Calculated properties

When CoCdO3 [C2/c] is calculated with SevenNet-l3i5 (machine-learned potential) (remark: without LO-TO splitting), the maximum zone-center phonon frequency (no LO-TO splitting) is 568 cm^-1.
When hcp Ir ((0001) biaxial strain, ε_∥ = -3%, ε_⊥ = 0) is calculated with GFN1-xTB (tight binding) (remark: without LO-TO splitting), the maximum zone-center phonon frequency (no LO-TO splitting) is 130 cm^-1.
We ran MACE-MPA-0 (machine-learned potential) on Li2InScO4 [P-3m1] (remark: without LO-TO splitting) and found that its maximum zone-center phonon frequency (no LO-TO splitting) is 856 cm^-1.
When SnHgAg2 [F-43m] is calculated with GGA-PBEsol (remark: without LO-TO splitting), the maximum zone-center phonon frequency (no LO-TO splitting) is 100 cm^-1.
In the lab, InSb (F-43m) shows a highest zone-centre phonon of 180 cm⁻¹ (zinc blende, Raman spectroscopy). When InSb is calculated with r²SCAN (remark: without LO-TO splitting), the maximum zone-center phonon frequency (no LO-TO splitting) is 175 cm^-1.
We ran PET-OMat-S (machine-learned potential) on Ir2TlGe2 [P-3m1] (remark: without LO-TO splitting) and found that its maximum zone-center phonon frequency (no LO-TO splitting) is 270 cm^-1.
We ran LDA on NiAs-type MnSe [P63/mmc] (remark: without LO-TO splitting) and found that its maximum zone-center phonon frequency (no LO-TO splitting) is 198 cm^-1.
We ran GGA-PBEsol on Hg2SSe [P63mc] (remark: without LO-TO splitting) and found that its maximum zone-center phonon frequency (no LO-TO splitting) is 256 cm^-1.
When rock salt LaAs (+1% strain applied along the [110] axis) is calculated with MACE-MPA-0 (machine-learned potential) (remark: without LO-TO splitting), the maximum zone-center phonon frequency (no LO-TO splitting) is 122 cm^-1.
We ran SevenNet-0 (machine-learned potential) on Al4PAs3 [P3m1] (remark: without LO-TO splitting) and found that its maximum zone-center phonon frequency (no LO-TO splitting) is 398 cm^-1.
We ran GGA-PBEsol on SrBaF4 [P4/nmm] (remark: without LO-TO splitting) and found that its maximum zone-center phonon frequency (no LO-TO splitting) is 353 cm^-1.
When Zn2STe [P3m1] is calculated with LDA (remark: without LO-TO splitting), the maximum zone-center phonon frequency (no LO-TO splitting) is 312 cm^-1.
When SnGe3 [P3m1] is calculated with GFN1-xTB (tight binding) (remark: without LO-TO splitting), the maximum zone-center phonon frequency (no LO-TO splitting) is 249 cm^-1.
In the lab, SiC (3C (zinc blende), F-43m) shows a highest zone-centre phonon of 797.5 cm⁻¹ (292 K, FTIR reflectance). We ran GFN1-xTB (tight binding) on SiC [Imm2] (remark: without LO-TO splitting) and found that its maximum zone-center phonon frequency (no LO-TO splitting) is 830 cm^-1.
When CdLi2GeSe4 [I-42m] is calculated with SevenNet-l3i5+D3(BJ) (machine-learned potential) (remark: without LO-TO splitting), the maximum zone-center phonon frequency (no LO-TO splitting) is 371 cm^-1.
When In4PAs2Sb [I-42m] is calculated with GGA-PBE (remark: without LO-TO splitting), the maximum zone-center phonon frequency (no LO-TO splitting) is 288 cm^-1.
Measurements on Si0.5Ge0.5 (diamond-type random alloy, Fd-3m) find a highest zone-centre phonon of 490 cm⁻¹ (film, 300 K, Raman scattering). When wurtzite SiGe (-1.2% strain applied along the [0001] axis) is calculated with Tersoff (force field) (remark: without LO-TO splitting), the maximum zone-center phonon frequency (no LO-TO splitting) is 455 cm^-1.
We ran GGA-PBEsol on Zn2Cd2S3Se [P3m1] ((0001) in-plane biaxial strain of -3%) (remark: without LO-TO splitting) and found that its maximum zone-center phonon frequency (no LO-TO splitting) is 344 cm^-1.
In experiments on unstrained Ge (diamond type, Fd-3m), the highest zone-centre phonon is 301 cm⁻¹ (Raman scattering). We ran PET-MAD-S 1.6 (machine-learned potential) on 4H-Ge [P63/mmc] (-1.5% biaxial strain in the (10-10) plane) (remark: without LO-TO splitting) and found that its maximum zone-center phonon frequency (no LO-TO splitting) is 298 cm^-1.
We ran SevenNet-l3i5 (machine-learned potential) on B1 ZrN (remark: without LO-TO splitting) and found that its maximum zone-center phonon frequency (no LO-TO splitting) is 452 cm^-1.
When SrKBr3 [P4/mbm] is calculated with PET-OMAD-S (machine-learned potential) (remark: without LO-TO splitting), the maximum zone-center phonon frequency (no LO-TO splitting) is 178 cm^-1.
We ran LDA on Ge2ZrTiO6 [I4mm] (remark: without LO-TO splitting) and found that its maximum zone-center phonon frequency (no LO-TO splitting) is 856 cm^-1.
When HfTiS4 [P2/m] is calculated with PBE+D3(BJ) (remark: without LO-TO splitting), the maximum zone-center phonon frequency (no LO-TO splitting) is 347 cm^-1.
When cubic perovskite AlLaO3 (-3% strain applied along the [111] axis) is calculated with LDA (remark: without LO-TO splitting), the maximum zone-center phonon frequency (no LO-TO splitting) is 733 cm^-1.